Simulation summary

When HgGa2S4 (Ama2) (+1.2% biaxial strain in the (001) plane) is calculated with r2SCAN, the average volume per atom is 23.2 Å³ per atom. Measurements on unstrained HgGa2S4 (I-4) find a volume of 22.21 Å³/atom (diffraction).
When Ti3VSi2Ge2 (Pmmm) (at 12 GPa) is calculated with PET-OMAD-S (machine-learned potential), the average volume per atom is 13.4 Å³ per atom.
When tetragonal Br4 Cs1 I2 Na1 Pd1 (I4̄m2, No. 119) (under 6 GPa pressure) is calculated with LDA, the average volume per atom is 26.1 Å³ per atom.
We ran PBEsol on CuGaS2 (R-3m) (+1.5% biaxial strain in the (0001) plane) and found that its average volume per atom is 15.5 Å³ per atom. When unstrained CuGaS2 (I-42d) is measured, the volume is 18.75 Å³/atom (diffraction).
When trigonal Cd3 Mg3 S5 Se1 (P3m1, No. 156) is calculated with PBEsol, the average volume per atom is 24.2 Å³ per atom.
We ran LDA on Cu2CdO4 (I41/amd) and found that its average volume per atom is 11.6 Å³ per atom.
When orthorhombic Mo1 N2 W1 (Pmm2, No. 25) (+0.75% axial strain in the [100] direction) is calculated with r2SCAN, the average volume per atom is 10.2 Å³ per atom.
We ran PET-OMAD-S (machine-learned potential) on monoclinic Ag1 Au5 (P2/m, No. 10) and found that its average volume per atom is 16.9 Å³ per atom.
We ran GFN1-xTB (tight binding) on orthorhombic Co1 Ni3 Si8 (Cmmm, No. 65) (-3% axial strain in the [001] direction) and found that its average volume per atom is 14.6 Å³ per atom.
When orthorhombic Co1 Pd1 Pt1 Zn1 (Pmm2, No. 25) (ε_biax = -1% in the (100) plane) is calculated with SevenNet-l3i5 (machine-learned potential), the average volume per atom is 14.1 Å³ per atom.
When α-beryllia is calculated with r2SCAN, the average volume per atom is 7.0 Å³ per atom. In experiments on BeO (P63mc), the volume is 6.90 Å³/atom (diffraction).
We ran GFN1-xTB (tight binding) on rock-salt lead(II) telluride (ε_biax = -1% in the (001) plane) and found that its average volume per atom is 29.5 Å³ per atom. Experimentally, unstrained PbTe (Fm-3m) has a volume of 33.60 Å³/atom (diffraction).
We ran PBEsol on orthorhombic Al3 In1 Sb4 (Pmm2, No. 25) and found that its average volume per atom is 28.9 Å³ per atom.
When orthorhombic lead zirconate titanate 50/50 (Pb₂ZrTiO₆) (Amm2, No. 38) is calculated with SevenNet-l3i5 (machine-learned potential), the average volume per atom is 14.5 Å³ per atom.
When rhombohedral Cd1 Co1 O2 (R3̄m, No. 166) is calculated with MACE-MPA-0 (machine-learned potential), the average volume per atom is 11.8 Å³ per atom.
We ran PBE on monoclinic Al1 Ga1 In2 N4 (Pc, No. 7) (ε_biax = +0.8% in the (001) plane) and found that its average volume per atom is 13.7 Å³ per atom.
When Ga6AlP2As5 (Cm) (-0.5% uniaxial strain along [100]) is calculated with GFN1-xTB (tight binding), the average volume per atom is 23.2 Å³ per atom.
When orthorhombic Ge1 O8 Si3 (Pmmm, No. 47) (ε_biax = +0.8% in the (001) plane) is calculated with rigid-ion Morse (force field), the average volume per atom is 8.7 Å³ per atom.
When monoclinic Al1 Cu2 O4 Sc1 (C2/m, No. 12) (+1% axial strain in the [010] direction) is calculated with r2SCAN, the average volume per atom is 11.4 Å³ per atom.
When trigonal Ca1 O2 Zn1 (P3m1, No. 156) (ε_biax = -1.5% in the (112̄0) plane) is calculated with LDA, the average volume per atom is 13.8 Å³ per atom.
We ran PBEsol on trigonal C1 Ge7 (P3m1, No. 156) (ε_biax = +0.8% in the (0001) plane) and found that its average volume per atom is 20.4 Å³ per atom.
When RbVCl3 (P63/mmc) (+1.5% biaxial strain in the (0001) plane) is calculated with PBE, the average volume per atom is 28.3 Å³ per atom. Experiment gives unstrained RbVCl3 (P63/mmc) a volume of 25.77 Å³/atom (diffraction).
We ran PBEsol on R8 Si (R-3) and found that its average volume per atom is 17.7 Å³ per atom. As measured, Si (Fd-3m) has a volume of 20.02 Å³/atom (diffraction).
We ran GFN1-xTB (tight binding) on wurtzite indium(III) arsenide and found that its average volume per atom is 28.1 Å³ per atom. In experiments on InAs (F-43m), the volume is 27.79 Å³/atom (diffraction).
When cubic indium monobismuthide (InBi) (F4̄3m, No. 216) is calculated with optB88-vdW, the average volume per atom is 40.8 Å³ per atom. Measurements on InBi (P4/nmm) find a volume of 29.88 Å³/atom (diffraction).
When tetragonal B2 Cu1 Na1 Te4 (I422, No. 97) (under 4 GPa pressure) is calculated with PBEsol, the average volume per atom is 19.7 Å³ per atom.
We ran PBE+D3(BJ) on tetragonal C3 Ge2 Si5 (I4̄m2, No. 119) and found that its average volume per atom is 13.7 Å³ per atom.
When titanium mononitride (TiN) is calculated with SCAN, the average volume per atom is 9.5 Å³ per atom. Experiment gives it a volume of 9.49 Å³/atom (diffraction).
We ran LDA on tetragonal Lu1 Mg1 O4 Y1 (I4mm, No. 107) and found that its average volume per atom is 11.2 Å³ per atom.
When Co3Au3Sn2 (R3m) (at 2 GPa) is calculated with PET-OMat-S (machine-learned potential), the average volume per atom is 17.3 Å³ per atom.
When In5Al3N8 (P3m1) is calculated with r2SCAN, the average volume per atom is 13.6 Å³ per atom.
When orthorhombic Cd1 Ge8 Ni1 (C222, No. 21) is calculated with PBEsol, the average volume per atom is 18.0 Å³ per atom.